MnCoPd$_2$ [Fm$\bar{3}$m, #225]; r2SCAN; mean atomic volume: 14 Å3/atom
Ti$_{47}$NiBeGe$_{47}$ [Pm, #6]; r2SCAN; mean atomic volume: 16 Å3/atom
RbSr$_2$Y$_2$Ge$_2$O$_8$(AsO$_4$) [I4$_1$/acd, #142]; HSE06; mean atomic volume: 15 Å3/atom
BaIrGeO [P4/nmm, #129]; r²SCAN+rVV10; mean atomic volume: 19 Å3/atom
MgZn$_2$As$_2$ [P$\bar{3}$m1, #164]; HSE06; mean atomic volume: 19 Å3/atom
La$_2$CeYTi$_2$O$_{10}$ [Pm, #6]; r2SCAN; mean atomic volume: 15 Å3/atom
MnGeTe2 [R-3m]; r2SCAN; mean atomic volume: 26 Å3/atom
Pt$_3$Ag$_2$ [Cmc2$_1$, #36]; r2SCAN; mean atomic volume: 16 Å3/atom
zeta-Nb$_2$O$_5$; rev-vdW-DF2; mean atomic volume: 12 Å3/atom; vs observed: volume = 11.91 Å³/atom (diffraction)
CaMg$_2$F$_6$ [P$\bar{3}$1m, #162]; r2SCAN; mean atomic volume: 12 Å3/atom
PbMg$_3$O$_2$(BO$_3$)$_2$ [P2$_1$/c, #14], ISPIN = 1; r²SCAN+rVV10; mean atomic volume: 10 Å3/atom
Na2Si2O3Se2 [C2]; r2SCAN; mean atomic volume: 21 Å3/atom
CaCdIn4Se4S4 [F-43m]; r²SCAN+rVV10; mean atomic volume: 26 Å3/atom
ZnAlSbTe [R3m]; r2SCAN; mean atomic volume: 29 Å3/atom
RuBe$_2$H$_6$ [R$\bar{3}$, #148]; r2SCAN; mean atomic volume: 8 Å3/atom
Ca$_4$AgTe$_5$ [P3m1, #156]; r2SCAN; mean atomic volume: 32 Å3/atom
Sr$_3$Pr$_4$O$_9$ [P$\bar{3}$m1, #164]; r2SCAN; mean atomic volume: 17 Å3/atom
BeHf6Cl12 [R-3]; r²SCAN+rVV10; mean atomic volume: 22 Å3/atom
Y$_2$NiSi$_3$ [P6/mmm, #191]; r2SCAN; mean atomic volume: 18 Å3/atom
TiZnSb2 [I-42d]; HSE06+D3; mean atomic volume: 28 Å3/atom
Ca5V3O13 [P-6]; r²SCAN+U; mean atomic volume: 14 Å3/atom
Li$_2$Hg [P6/mmm, #191]; r2SCAN; mean atomic volume: 17 Å3/atom
CuNi$_2$(PO$_4$)$_2$ [P2$_1$/c, #14]; r²SCAN+U+rVV10; mean atomic volume: 11 Å3/atom
Hf$_5$NiSb$_3$ [P6$_3$/mcm, #193]; r2SCAN; mean atomic volume: 20 Å3/atom
Ba5Bi3 [P63/mcm]; r²SCAN+rVV10; mean atomic volume: 44 Å3/atom
Sr$_4$GaSn$_{11}$O$_{16}$ [P1, #1]; HSE06; mean atomic volume: 19 Å3/atom
Pd$_3$Pt$_3$BeTe$_2$ [P$\bar{6}$2m, #189]; r2SCAN; mean atomic volume: 17 Å3/atom
Zr$_2$W$_3$Os [R$\bar{3}$m, #166]; r2SCAN; mean atomic volume: 18 Å3/atom
Tl$_2$HoInS$_4$ [R$\bar{3}$m, #166]; r²SCAN+rVV10; mean atomic volume: 25 Å3/atom
Co$_2$ZnGa$_4$Ge [P$\bar{1}$, #2]; rev-vdW-DF2; mean atomic volume: 16 Å3/atom
Zn$_4$Sb$_2$Te$_3$ [P222$_1$, #17]; r²SCAN+rVV10; mean atomic volume: 30 Å3/atom
LiBiS$_2$ [Fdd2, #43]; r2SCAN; mean atomic volume: 22 Å3/atom